Computed values

Q: What does PBEsol give for otavite (CdCO3) (+0.75% [0001] uniaxial strain) (remark: without LO-TO splitting)?
A: The highest optical phonon frequency at Γ is 1388 cm^-1.
In the lab, unstrained CdCO3 (R-3c) shows a highest zone-centre phonon of 1393 cm⁻¹ (powder, Raman at ambient conditions).